How well do first-principles methods describe (C2H10N2)Br2 (C2/m)?

### Volume
| source | value | notes |
|---|---|---|
| r2SCAN+rVV10 | 10.47 Å³/atom | calculated |
| r2SCAN+D4 | 10.64 Å³/atom | calculated |
| experiment | 10.63 Å³/atom | 100 K, diffraction |